We ran GGA-PBEsol on Ti3Mo4 (space group I4/mmm) (remark: without LO-TO splitting) and found that its highest-frequency Γ mode without LO–TO splitting is 272 1/cm. When TiRuSi (space group Pnma) (+1% uniaxial strain along [010]) is calculated with r²SCAN, the unit-cell edge length a is 6.121 angstrom, the lattice parameter b is 4.018 angstrom, the lattice parameter c is 7.061 angstrom, the ρ is 6.771 g/cm3, the mean nearest-neighbour (NN) spacing is 2.489 angstrom and the smallest first-neighbour distance of ruthenium is 2.382 angstrom. We ran r²SCAN on In7NAs6 (space group R3m) (+1.6% biaxial strain in the (0001) plane) and found that its strain energy per atom is 4.797 meV per atom and its avg. in-plane stress (+ = tension) is 1.850 GPa. When Mg3MoO6 (space group C2/m) is calculated with LDA, the theoretical E_g^dir is 1.674 eV. We ran GGA-PBEsol on Lu2BiO2 (space group I4/mmm) (at 8 GPa) and found that its mean atomic volume is 17.1 Å^3/atom. When As4ReRh3 (space group Pm) (+2% isotropic strain within the (001) plane) is calculated with HSEsol, the theoretical energy band gap is 0.00 eV. When YFe2Ge2 (space group I4/mmm) (+1.5% biaxial strain in the (001) plane) is calculated with GGA-PBEsol (remark: doubtful), the spin polarization around the Fermi energy is -22.41 %. When CuNb16Pt (space group Cmmm) (+0.8% isotropic strain within the (010) plane) is calculated with r²SCAN, the unit-cell edge length a is 10.01 angstrom, the lattice parameter b is 13.66 angstrom, the lattice parameter c is 4.635 angstrom, the ρ is 9.145 g/cm3, the mean nearest-neighbour (NN) spacing is 2.785 angstrom and the smallest first-neighbour distance of platinum is 2.818 angstrom. We ran optPBE-vdW on AlNiRu2 (space group Fm-3m) (+0.5% isotropic strain within the (001) plane) and found that its mean atomic volume is 13.2 Å^3/atom. When Ca4Ag3Ge (space group R-3m) (-0.8% uniaxial strain along [11-20]) is calculated with GGA-PBEsol, the theoretical energy band gap is 0.00 eV. When AgAlPdZn (space group P4/nmm) is calculated with r²SCAN, the mean atomic volume is 14.9 Å^3/atom. When K2NiF4-type Ca2GeO4 (space group I4/mmm) is calculated with GGA-PBEsol, the mean atomic volume is 11.6 Å^3/atom. In the lab, Ca2GeO4 (Pnma) shows a volume of 14.46 Å³/atom (295 K, diffraction). We ran r²SCAN on CeNiCd (space group P-62m) and found that its formation enthalpy is -0.26 eV atom⁻¹. We ran BEEF-vdW on As2CdLa2O2Zn (space group P-4m2) and found that its formation enthalpy is -1.86 eV atom⁻¹. When AuHgLa2Si2 (space group P-6m2) is calculated with HSE12s, the theoretical energy band gap is 0.00 eV. When LiCd2GaS4 (space group I-4) (+1.5% biaxial strain in the (001) plane) is calculated with HSE, the mean atomic volume is 22.8 Å^3/atom. When IrO8SSe (space group Cm) is calculated with rev-vdW-DF2, the mean atomic volume is 13.8 Å^3/atom. We ran GGA-PBEsol on Co2Hf3Ni2Si5 (space group Pmm2) and found that its formation enthalpy is -0.65 eV atom⁻¹. We ran SCAN+rVV10 on Cu4IrTa (space group F-43m) and found that its theoretical energy band gap is 0.00 eV. When CoMn4V4 (space group I4/mmm) is calculated with r²SCAN (remark: doubtful), the magnetic moment per atom is 0.63 μ_B/atom. We ran WC on LuO9Sc2Y3 (space group P3m1) (at the lattice parameters of La3LuSc2O9) and found that its theoretical energy band gap is 2.91 eV. When RbMoO3Cl (space group P21/m) (on the lattice of RbUO3Cl) is calculated with HSE12, the theoretical E_g^dir is 2.776 eV. We ran HSE on AgCu3O4 (space group Pmmm) and found that its theoretical energy band gap is 0.00 eV. We ran LDA on rock-salt LaN (space group Fm-3m) and found that its arithmetic mean of the Voigt and Reuss shear moduli is 70.80 GPa, its Hill-averaged Young's modulus is 181.0 GPa, its C11 is 232.9 GPa, its C12 is 87.90 GPa, its C44 is 69.68 GPa and its isotropic Poisson ratio (VRH) is 0.279. We ran r²SCAN0 on GeHgSe4Sr (space group Ama2) and found that its theoretical energy band gap is 2.99 eV. In the lab, GeHgSe4Sr (Ama2) shows a band gap of 2.42 eV (powder). When C12H10Br2ZnN2O4 (space group P-1) is calculated with rVV10, the incompressibility is 18 GPa. We ran SevenNet-l3i5 (machine-learned potential) on Ag2AuIn4 (space group C2/m) (remark: doubtful: it relaxed to a cell whose proportions differ from the given one's by over 8%) and found that its mean atomic volume is 24.3 Å^3/atom. When B1 BeO is calculated with GGA-PBEsol (remark: doubtful; without LO-TO splitting), the highest-frequency Γ mode without LO–TO splitting is 143 1/cm. In the lab, BeO (bromellite, P63mc) shows a highest zone-centre phonon of 1097 cm⁻¹ (Raman). We ran GGA-PBEsol on AuTa5 (space group C2/m) (remark: without LO-TO splitting) and found that its highest-frequency Γ mode without LO–TO splitting is 181 1/cm. When Ir4Pd3V (space group I4/mmm) is calculated with HSE, the C33 is 420.7 GPa, the C44 is 162.6 GPa, the isotropic Poisson ratio (VRH) is 0.285, the longitudinal sound speed in the polycrystalline material is 5.340 km/s, the shear sound speed (polycrystalline) is 2.927 km/s and the Debye temperature Θ_D from the average sound velocity is 402.7 K. We ran r²SCAN on CuHg3Mg2O6 (space group C2/m) (remark: without LO-TO splitting) and found that its highest-frequency Γ mode without LO–TO splitting is 696 1/cm. We ran r²SCAN on Mn4Ti5W (space group P4/mmm) (under 4 GPa pressure) and found that its volume change is -1.990 %.